According to GGA-PBEsol, NbCuNi6 (Cmmm) (at 8 GPa) has a mean atomic volume of 10.9 Å^3/atom.
At the PET-MAD-S 1.6 (machine-learned potential) level, Hf6C (P-31m, no. 162) shows a mean atomic volume of 20.2 Å^3/atom.
According to GGA-PBEsol, SrMg6InGa (P4mm, no. 99) has a mean atomic volume of 24.3 Å^3/atom.
At the GGA-PBEsol level, BiAlPAs (P-4m2) shows a mean atomic volume of 27.1 Å^3/atom.
According to r²SCAN, Mg6TiNb2Pb3 (C2/m) has a mean atomic volume of 20.4 Å^3/atom.
At the GGA-PBEsol level, HfScAg8 (P4/m) shows a mean atomic volume of 17.2 Å^3/atom.
At the HSE06 level, Zr6C (P-31m, no. 162) shows a mean atomic volume of 21.2 Å^3/atom.
At the SevenNet-l3i5 (machine-learned potential) level, Cu2CdGeSe2Te2 (C2, no. 5) shows a mean atomic volume of 26.5 Å^3/atom.
At the GGA-PBEsol level, La3Fe2RuCo6 (C2/m) (remark: doubtful: it relaxed to a cell whose proportions differ from the given one's by over 8%) shows a mean atomic volume of 17.3 Å^3/atom.
At the SCAN+rVV10 level, SrGe2Br5Cl (Cm, no. 8) shows a mean atomic volume of 31.1 Å^3/atom.
At the PET-OMAD-S (machine-learned potential) level, Mg2GeO4 (Fd-3m, no. 227) shows a mean atomic volume of 10.1 Å^3/atom. In experiments on it, the volume is 10.01 Å³/atom (diffraction).
According to PBEsol+SOC, Sr2PoS (P4/mmm, no. 123) has a mean atomic volume of 33.1 Å^3/atom.
At the rev-vdW-DF2 level, Rb2CaMgF6 (Fm-3m) shows a mean atomic volume of 15.8 Å^3/atom.
According to r²SCAN, Ti2FeIr2PdAl2 (P-4m2, no. 115) (-2% biaxial strain in the (001) plane) has a mean atomic volume of 13.8 Å^3/atom.
According to r2SCANh, Hg3Zn3Se4Te2 (Cm, no. 8) has a mean atomic volume of 27.8 Å^3/atom.
According to PET-OMAD-S (machine-learned potential), Mg5ZnO6 (P-4m2, no. 115) (at 3 GPa) has a mean atomic volume of 14.1 Å^3/atom.
At the PET-OMat-S+D3(BJ) (machine-learned potential) level, CuInSiS4 (I-4, no. 82) (+1% biaxial strain in the (001) plane) shows a mean atomic volume of 21.2 Å^3/atom.
At the HSE06 level, ordered In0.75Al0.25As (I-42m, no. 121) shows a mean atomic volume of 26.9 Å^3/atom.
At the HISS level, NbIrTiAl (F-43m, no. 216) (remark: not the ground state) shows a mean atomic volume of 15.5 Å^3/atom.
At the OFR2 level, NbPdZn2 (P4/mmm, no. 123) (remark: doubtful: it relaxed to a cell whose proportions differ from the given one's by over 8%) shows a mean atomic volume of 14.7 Å^3/atom.
At the r²SCAN level, Ru2Al3 (I4/mmm, no. 139) (-3% biaxial strain in the (110) plane) shows a mean atomic volume of 12.9 Å^3/atom.
At the GGA-PBEsol level, Al5P2As3 (R3m) shows a mean atomic volume of 21.9 Å^3/atom.
At the r2SCAN+rVV10 level, CdHg3ZnS5 (Imm2) (at 2 GPa) shows a mean atomic volume of 23.4 Å^3/atom.
According to GGA-PBEsol, ordered AlP0.5Sb0.5 (R3m, no. 160) (-1.5% biaxial strain in the (10-10) plane) has a mean atomic volume of 24.1 Å^3/atom.